Calculated properties

Task: estimate the r²SCAN result for Ni2PtPdSi4 (Pm, no. 6) (+3% uniaxial strain parallel to [010]).
Answer: mean atomic volume 14 Å³ per atom

Q: What does PBEsol give for AlNbO4 (Pmn21)?
A: The mean atomic volume is 13 Å³ per atom.

Q: What does SevenNet-l3i5 (machine-learned potential) give for CdInAlO4 (R3m) (-0.75% biaxial strain in the (0001) plane)?
A: The mean atomic volume is 13 Å³ per atom.

Q: What does rigid-ion Morse (force field) give for andalusite (Al2SiO5)?
A: The mean atomic volume is 11 Å³ per atom.
As measured, Al2SiO5 (Pnnm) has a volume of 10.71 Å³/atom (295 K, diffraction).

Q: What does PBE give for Al6CuIr (P-6m2, no. 187) (P = 6 GPa)?
A: The mean atomic volume is 15 Å³ per atom.

Q: What does PBE give for Na2BaS2 (P-3m1, no. 164)?
A: The mean atomic volume is 28 Å³ per atom.

Q: What does PBE give for VNb2TaO10 (Amm2, no. 38)?
A: The mean atomic volume is 17 Å³ per atom.

Task: estimate the PBE result for IrAgCuAl9 (P4mm) (+0.75% biaxial strain in the (001) plane).
Answer: mean atomic volume 16 Å³ per atom

Q: What does EAM (force field) give for Cu (copper) (I4/mmm, no. 139)?
A: The mean atomic volume is 12 Å³ per atom.
Experiment gives Cu (Fm-3m) a volume of 11.81 Å³/atom (diffraction).

Q: What does PET-OMat-S (machine-learned potential) give for AlTi2O4 (Fd-3m, no. 227) (P = 3 GPa)?
A: The mean atomic volume is 10 Å³ per atom.

Q: What does LAK give for Zr3GeO8 (Pmmm, no. 47) (+1% uniaxial strain parallel to [010])?
A: The mean atomic volume is 12 Å³ per atom.
In experiments on unstrained Zr3GeO8 (I-42m), the volume is 10.91 Å³/atom (diffraction).

Task: estimate the MACE-MPA-0 (machine-learned potential) result for GaInTe2 (I222, no. 23) (P = 1 GPa).
Answer: mean atomic volume 30 Å³ per atom

Task: estimate the MACE-MPA-0 (machine-learned potential) result for alpha-caesium lead iodide.
Answer: mean atomic volume 53 Å³ per atom
When CsPbI3 (Pnma) is measured, the volume is 44.39 Å³/atom (293 K, diffraction).

Q: What does PET-OMat-S (machine-learned potential) give for TaCo2 (I4/mmm) (at 9 GPa)?
A: The mean atomic volume is 13 Å³ per atom.
When TaCo2 (Fd-3m) at ambient pressure is measured, the volume is 12.59 Å³/atom (diffraction).

Q: What does SevenNet-0 (machine-learned potential) give for Li16Sb2N8O (R-3)?
A: The mean atomic volume is 10 Å³ per atom.

Q: What does PBE give for YTaO4 (yttrium tantalate) (P-4m2, no. 115) (P = 9 GPa)?
A: The mean atomic volume is 11 Å³ per atom.
As measured, YTaO4 (P2/c) at ambient pressure has a volume of 12.25 Å³/atom (diffraction).

Task: estimate the GFN1-xTB (tight binding) result for Ge3Si (P-4m2, no. 115).
Answer: mean atomic volume 24 Å³ per atom

Task: estimate the r²SCAN result for Au4NI (I-4m2).
Answer: mean atomic volume 20 Å³ per atom

Task: estimate the PBE result for Sn2Pd4Si3 (Amm2, no. 38).
Answer: mean atomic volume 20 Å³ per atom

Task: estimate the SevenNet-0 (machine-learned potential) result for AlGaP2 (Cm, no. 8) (-1.5% uniaxial strain parallel to [010]).
Answer: mean atomic volume 21 Å³ per atom

Task: estimate the PBEsol result for Zn7SSe6 (Imm2, no. 44) (-1.2% uniaxial strain parallel to [100]).
Answer: mean atomic volume 22 Å³ per atom

Q: What does PBEsol give for Ga2MnLa (P4/mmm, no. 123)?
A: The mean atomic volume is 19 Å³ per atom.

Q: What does MACE-MPA-0 (machine-learned potential) give for InGaNSb (R3m) (+2.4% biaxial strain in the (0001) plane)?
A: The mean atomic volume is 23 Å³ per atom.

Q: What does LDA give for MoSnMn2O7 (Cm, no. 8)?
A: The mean atomic volume is 13 Å³ per atom.